Computed values

| Compound | Space group | Case | Method | Theoretical smallest direct gap [eV] | measured |
|---|---|---|---|---|---|
| rhombohedral GaAgO2 | R-3m | lattice fixed to that of AgInO2 | hybrid DFT (HSE06) | 2.547 | unstrained GaAgO2 (β, cristobalite structure, Pna21): band gap = 2.18 eV |
| hexagonal BiLi3 | P6_3/mmc | - | MS2 | 1.020 | - |
| wurtzite BeSe | - | - | DFT (r2SCAN) | 4.593 | BeSe (zincblende, F-43m): smallest direct gap = 5.5 eV (direct gap at zone centre) |
| monoclinic ordered ZnGe0.5Si0.5N2 | Pc | +0.75% biaxial strain parallel to (001) | HSE06@PBE | 4.161 | - |
| W4SSe6Te | Cm | -0.75% biaxial strain in the (100) plane | DFT (r2SCAN) | 1.389 | - |
| orthorhombic ZrPbO3 | Amm2 | - | HSE06@PBE | 3.955 | - |
| Zn2SiO4-II | - | [110]–[001] shear strain: +6.75% | PBE0@PBE | 5.236 | unstrained Zn2SiO4 (willemite, R-3): band gap = 5.4 eV |
| trigonal Zn5MgO6 | P31m | - | DFT-PBEsol | 1.093 | - |
| TiSiO4 | P2 | +1.5% shear strain between [100] and [001] | B3LYP | 6.027 | - |
| orthorhombic Al3PAsSb | Imm2 | - | WC | 1.133 | - |
| monoclinic ordered Si0.5Ge2.5N4 | Pm | +3% biaxial strain parallel to (001) | HSE06@PBE | 3.162 | - |
| AlGe2TaO6 | P4/mmm | at 20 GPa | DFT (LDA) | 1.213 | - |
| monoclinic Al3GaIn2N6 | Cm | under uniaxial strain of +1.6% in the [010] direction | PBE0@PBE | 3.193 | - |
| trigonal AlIn2P3 | P3m1 | under uniaxial strain of -1.6% in the [0001] direction | GW (G0W0@PBE) | 1.741 | - |
| monoclinic Ta2YLaO8 | P2 | under uniaxial strain of +1% in the [010] direction | HSE06@PBE | 6.084 | - |
| orthorhombic MgSiN2 | Pna2_1 | -2% biaxial strain parallel to (100) | DFT-PBEsol | 4.639 | MgSiN2 (Pna21): smallest direct gap = 6.35 eV (film, optical transmittance) |